Calculated properties

According to DFT (r2SCAN), Sr replacing K (SrK) in KO3Cl phase II (1/7 substitution) has a calculated widest gap in the density of states around EF of 4.936 eV and a calculated highest occupied to lowest unoccupied eigenvalue gap of 0.000 eV. When undoped KO3Cl (P21/m) is measured, the band gap is 8.0 eV (reflection and photoemission yield spectra).

According to DFT (PBE), NaCl-type barium telluride has a calculated widest gap in the density of states around EF of 1.869 eV and a calculated highest occupied to lowest unoccupied eigenvalue gap of 1.869 eV.

According to HSE06+D3(BJ), monoclinic Ti6Si6C11As in Cm (dopants far apart) has a calculated widest gap in the density of states around EF of 1.265 eV and a calculated highest occupied to lowest unoccupied eigenvalue gap of 0.202 eV.

According to HSE06@PBE, Al8Se7S in P3m1 has a calculated widest gap in the density of states around EF of 1.852 eV and a calculated highest occupied to lowest unoccupied eigenvalue gap of 1.852 eV.

According to B3LYP, trigonal Ba3Sr2Ta2Nb2O15 in P3m1 has a calculated widest gap in the density of states around EF of 4.891 eV and a calculated highest occupied to lowest unoccupied eigenvalue gap of 4.891 eV.

At the hybrid DFT (HSE06) level, an atomically thin sheet of molybdenum ditelluride shows a calculated widest gap in the density of states around EF of 1.735 eV and a calculated highest occupied to lowest unoccupied eigenvalue gap of 1.735 eV.

According to DFT (PBE), a neutral vacant Sb site (VSb) in rhombohedral GeBiSbTe4 in R3m (28-atom supercell) has a calculated widest gap in the density of states around EF of 0.265 eV and a calculated highest occupied to lowest unoccupied eigenvalue gap of 0.000 eV. In experiments on undoped GeBiSbTe4 (trigonal, R-3m), the band gap is 0.2 eV.

At the HSE06@PBE level, a neutral Sn antisite on the Ge site (SnGe) in monoclinic Sn2GeSiO8 in P2 (48-atom supercell) shows a calculated widest gap in the density of states around EF of 4.122 eV and a calculated highest occupied to lowest unoccupied eigenvalue gap of 4.122 eV.